Formula & Space group & System & experiment & Theory & Remark & Result \\
\hline
B20 CoSi & No. 198 & under biaxial strain of +1% in the (001) plane & - & r2SCAN meta-GGA & - & theoretical E$_g$ 0.00 eV \\
Pb$_2$SnNb$_3$O$_9$ & No. 164 & - & - & PET-OMAD-S (machine-learned potential) & - & atomic volume 13.2 Å³/atom \\
Pt2PdSi & Pmc21 & on the lattice of Pt2GeSi & - & DFT (PBE) & doubtful & mean density of states in a window of roughly ±0.2 eV centred on E$_F$ 0.221 states/eV per atom \\
VSi & No. 38 & +1% [001] uniaxial strain & - & MACE-MPA-0 (machine-learned potential) & doubtful: it relaxed to a cell whose proportions differ from the given one's by over 8% & atomic volume 13.0 Å³/atom \\
BeAl & No. 187 & at 4 GPa & - & rev-vdW-DF2 & - & atomic volume 12.3 Å³/atom \\
CsCl-type AgZn & - & - & - & r²SCAN+D3(BJ) & - & mean density of states in a window of roughly ±0.2 eV centred on E$_F$ 0.230 states/eV per atom; average Fermi velocity 14.75 10⁵ m/s \\
PtInAl$_2$ & No. 164 & - & - & PET-OMAD-S (machine-learned potential) & - & Voigt–Reuss–Hill shear modulus 27.72 GPa; Hill-averaged Young's modulus 74.38 GPa; C11 117.3 GPa; C12 49.15 GPa; C13 49.80 GPa; C33 187.1 GPa \\
ordered GeSe$_{0.5}$Te$_{0.5}$ & No. 11 & - & - & rev-vdW-DF2 & - & atomic volume 25.6 Å³/atom \\
AlBNP & No. 156 & under biaxial strain of +1% in the (0001) plane & - & PET-OMat-S (machine-learned potential) & - & frequency of the lowest Γ-point optical mode (negative values denote imaginary frequencies) 168.9 cm-1 \\
ZnIn$_2$S$_4$ & No. 227 & +1.6% [111] uniaxial strain & ZnIn2S4 (spinel, Fd-3m): density 4.74 g/cm³ (prepared at 40 kbar and 670 K, quenched); unstrained ZnIn2S4 (Fd-3m): a = 10.59 Å (diffraction) & DFT-LDA & - & cell parameter a 10.52 Å; theoretical density 4.829 g cm⁻³; mean nearest-neighbor separation 2.415 Å; shortest S–neighbor distance in the first coordination shell 2.339 Å; first-shell S bond distance (max.) 2.593 Å; average transverse strain -0.419 % \\
rhombohedral CsGeI$_3$ & - & +1% biaxial strain in (11$\bar{2}$0), no Poisson relaxation & - & DFT (PBEsol) & doubtful & elastic strain energy 0.793 meV/atom \\
D019 WCo$_3$ & - & - & - & PW91 & - & net spin moment 0.22 μB/atom \\
ordered Sn$_{0.125}$Si$_{0.875}$C & No. 6 & +3% shear, axes [010] and [100] & - & WC & - & theoretical E$_g$ 1.31 eV \\
In3P2As & Imm2 & - & - & DFT-LDA & - & Voigt–Reuss–Hill shear modulus 32.04 GPa; Hill-averaged Young's modulus 82.89 GPa; Poisson's ratio (Voigt–Reuss–Hill average) 0.294; Vickers hardness H$_V$ from an empirical formula 4.838 GPa; polycrystalline longitudinal elastic wave velocity v$_l$ 4.606 km s⁻¹ \\
Na3As-type Rb$_3$As & No. 194 & under biaxial strain of +2% in the (0001) plane & - & PBE+D4 & doubtful & mean density of states in a window of roughly ±0.2 eV centred on E$_F$ 0.097 states/eV per atom \\
IrPtGe$_2$ & No. 31 & at 12 GPa & - & r2SCAN meta-GGA & - & first-shell Ir bond distance (max.) 3.009 Å; relative change in volume ΔV/V$_0$ -5.530 % \\
ordered W$_{0.5}$Mo$_{0.5}$Se$_2$ & No. 187 & under biaxial strain of +0.8% in the (0001) plane & - & vdW-DF & - & CBM effective mass 0.57 m_0 \\
cubic GeTe & - & - & volume 27.27 Å³/atom (diffraction) & DFT (PBEsol) & - & atomic volume 26.9 Å³/atom \\
PbTiO2S & P4mm & - & - & DFT (PBEsol) & - & cell parameter a 3.800 Å; unit-cell parameter c 5.683 Å; theoretical density 6.458 g cm⁻³; mean nearest-neighbor separation 2.134 Å \\
MgPbBi2 & P4/mmm & +2.4% biaxial strain in the (001) plane & - & DFT-LDA & - & atomic volume 28.3 Å³/atom \\
TiNbN$_2$ & No. 123 & under biaxial strain of -1.6% in the (001) plane & - & DFT (PBE) & - & mean density of states in a window of roughly ±0.2 eV centred on E$_F$ 0.446 states/eV per atom; average Fermi velocity 7.897 10⁵ m/s \\
In$_2$GaAlAs$_4$ & No. 25 & under biaxial strain of +0.5% in the (100) plane & - & DFT (PBE) & - & atomic volume 26.7 Å³/atom \\
GaBN$_2$ & No. 160 & at 20 GPa & - & r2SCAN meta-GGA & - & CBM effective mass 0.43 m_0 \\
TlI-type SnS & - & - & SnS (Pnma): band gap 1.06 eV (single crystal, XPS and inverse photoemission) & GW (G0W0@PBE) & - & theoretical E$_g$ 0.65 eV \\
Sr3Mn2SbO8 & Pmm2 & - & - & r2SCAN meta-GGA & - & net spin moment 0.50 μB/atom \\
Ge$_2$CO$_2$ & No. 119 & under biaxial strain of +0.5% in the (001) plane & - & r²SCAN+D3(BJ) & - & elastic strain energy 0.529 meV/atom; half-trace of the in-plane stress tensor (compression negative) 1.509 GPa \\
KCu$_4$As$_2$ & No. 166 & under biaxial strain of -1.5% in the (0001) plane & - & DFT (PBE) & - & out-of-plane strain normal to (0001) 0.896 % \\
Cd$_2$Sn$_2$AsP$_3$ & No. 8 & - & - & r2SCAN meta-GGA & - & atomic volume 26.3 Å³/atom \\
SnC & P63/mmc & - & - & rev-vdW-DF2 & - & E$_f$ 1.28 eV/atom \\
wurtzite SiGe & P63mc & - & - & PET-MAD-S 1.6 (machine-learned potential) & - & E$_f$ 0.03 eV/atom \\
In$_4$YSc$_3$N$_8$ & No. 156 & under biaxial strain of -3% in the (11$\bar{2}$0) plane & - & DFT (PBEsol) & - & atomic volume 14.8 Å³/atom \\
Ga3PO7 & R3m & +3% biaxial strain in the (0001) plane, other dimensions held & - & GFN1-xTB (tight binding) & - & elastic strain energy 15.92 meV/atom; half-trace of the in-plane stress tensor (compression negative) 6.773 GPa \\